Computed values

With PBE+D3(BJ), we obtain for NbGaS2Se2 (space group Pm) a formation energy of -0.68 eV per atom.
With PBE, we obtain for IrTiGe2 (space group Pmn21) (in the TiNiGe2 lattice) a calculated band gap of 0.00 eV.
Calculations on MoW5N6 (space group P3m1) with PET-OMAD-S (machine-learned potential) yield a formation energy of -0.26 eV per atom.
With PBE, we obtain for SnHfSi2O8 (space group I-4m2) (strained +3% in shear between [100] and [001]) an energy relative to the unstrained cell of 2.844 meV/atom and a shear stress of 2.742 GPa.
Calculations on Zn3HgCd2S6 (space group P3m1) with MACE-MPA-0+D3(BJ) (machine-learned potential) yield a formation energy of -0.66 eV per atom.
Calculations on Si3Ge5 (space group Pm) (+1% biaxial strain in the (010) plane) with PBE yield an energy relative to the unstrained cell of 2.273 meV/atom and a mean in-plane stress, positive in tension of 1.618 GPa.
Calculations on SnCdCl4 (space group C2/m) (in the PbSnCl4 lattice) with WC yield an electron effective mass of 0.93 electron masses.
With MACE-MPA-0+D3(BJ) (machine-learned potential), we obtain for Pb3ZnO4 (space group I4mm) (remark: without LO-TO splitting) a highest zone-center phonon of 502 cm⁻¹.
Calculations on GeSi2O6 (space group C2) (uniaxial ε_[001] = +1.5%, ε_⊥ = 0) with PBE (remark: doubtful) yield a hole mass (harmonic mean over directions) of 3.889 m_e.
Calculations on Pb7Zr10 (space group P-31m) with PET-OMat-S (machine-learned potential) yield a shear modulus (Hill average) of 50.37 GPa, a Young's modulus (Hill average) of 128.4 GPa, an elastic constant C11 of 169.4 GPa, an elastic constant C12 of 63.55 GPa, an elastic constant C13 of 52.34 GPa and an elastic constant C33 of 180.9 GPa.
Calculations on K2PdF4 (space group I4/mmm) with PBEsol yield a volume of 16.9 Å³ per atom.
With rev-vdW-DF2, we obtain for PtPdSe2 (space group R3m) a density of 9.688 g/cm³, a mean distance to the nearest neighbour of 2.457 Å, a lattice constant a of 3.762 Å and a mean distance from the Se site to its 3 nearest neighbours of 2.457 Å.
With rev-vdW-DF2, we obtain for ordered W0.5Mo0.5O3 (space group Pmc21) (+1% isotropic strain within the (001) plane) a lattice constant a of 3.777 Å, a lattice constant b of 3.880 Å, a lattice constant c of 13.96 Å, a density of 6.099 g/cm³, a mean distance to the nearest neighbour of 1.790 Å and a shortest distance from O to its first shell of neighbours of 1.678 Å.
With PBEsol, we obtain for Tl2CO3 (space group C2/m) an electron effective mass of 0.49 electron masses.
Calculations on CuLiS (space group P63/mmc) (+1% isotropic strain within the (0001) plane) with HSE06 yield a calculated band gap of 1.70 eV. Experimentally, CuLiS (phase not stated) has an optical gap of 2.0 eV (assuming indirect transition, sputtered film, optical transmission and reflection).
Calculations on NiPtGeSi (space group Pm) (ε_[010] = +1.5%, uniaxial) with PET-OMat-S (machine-learned potential) yield a volume of 14.3 Å³ per atom.
With PBE, we obtain for VZr2HfN4 (space group Pmm2) (uniaxial ε_[010] = +2.4%, ε_⊥ = 0) a mean distance to the nearest neighbour of 2.214 Å, a shortest distance from Hf to its first shell of neighbours of 2.186 Å and a longest distance from Hf to its first shell of neighbours of 2.312 Å.
With PBE, we obtain for Rb2MgF4 (space group I4/mmm) (on the lattice of K2MgF4) a calculated smallest direct gap of 7.348 eV.
With PET-MAD-S 1.6 (machine-learned potential), we obtain for NbSi2C3 (space group P3m1) an elastic constant C44 of 76.51 GPa, a Poisson's ratio (Hill average) of 0.267, a longitudinal speed of sound in a polycrystal of 8.956 km/s, a transverse speed of sound in a polycrystal of 5.049 km/s and an elastic Debye temperature of 738.9 K.
With PET-OMat-S (machine-learned potential), we obtain for hexagonal-diamond Ge (space group P63/mmc) (under biaxial strain of +3.6% in the (10-10) plane, other dimensions fixed) a lowest optical phonon at the zone centre (negative if imaginary) of 59.34 cm⁻¹.
Calculations on AlB2-type YB2 (space group P6/mmm) with r²SCAN yield a formation energy of -0.64 eV per atom.
Calculations on NiAu2InSn (space group P3m1) with PBE yield a volume of 20.6 Å³ per atom.
Calculations on ordered Hf0.5Ti0.5Se2 (space group P21/m) with SCAN (remark: doubtful: it includes the strain energy of another functional's geometry) yield a formation energy of -1.23 eV per atom.
With PBE, we obtain for Al2GaRu2Pt (space group Cmmm) (under 10 GPa) a lattice constant a of 4.180 Å, a lattice constant b of 12.51 Å, a lattice constant c of 3.058 Å, a density of 10.82 g/cm³, a mean distance to the nearest neighbour of 2.553 Å and a shortest distance from Ga to its first shell of neighbours of 2.542 Å.
With PBEsol, we obtain for HfTa4C5 (space group C2/m) a volume of 11.2 Å³ per atom.
With PBE, we obtain for MgCu2-type W2Zr (under biaxial strain of +2.25% in the (001) plane, other dimensions fixed) a mean distance to the nearest neighbour of 2.885 Å, a shortest distance from W to its first shell of neighbours of 2.735 Å and a longest distance from W to its first shell of neighbours of 2.765 Å.
Calculations on Ti2ZrHfN4 (space group Pmmm) (+1.6% isotropic strain within the (010) plane) with PBE yield a volume of 11.2 Å³ per atom.
With HSE06, we obtain for TiVO4 (space group Imm2) a largest spin moment on one atom of 0.814 μB.
Calculations on TiZrPb2O6 (space group P4/mmm) (P4/mmm before relaxation) with PBE yield a formation energy of -2.37 eV per atom.
With PBEsol, we obtain for PbGe (space group F-43m) a density of states at the Fermi level of 0.167 states/eV per atom and a mean Fermi velocity of 8.402 10⁵ m/s.
Calculations on InScY6N8 (space group R-3m) with SevenNet-0+D3(BJ) (machine-learned potential) yield a volume of 13.9 Å³ per atom.
With LDA, we obtain for BP (space group P-6m2) (-2% isotropic strain within the (0001) plane) a volume of 14.9 Å³ per atom. Measurements on unstrained BP (F-43m) find a volume of 11.77 Å³/atom (diffraction).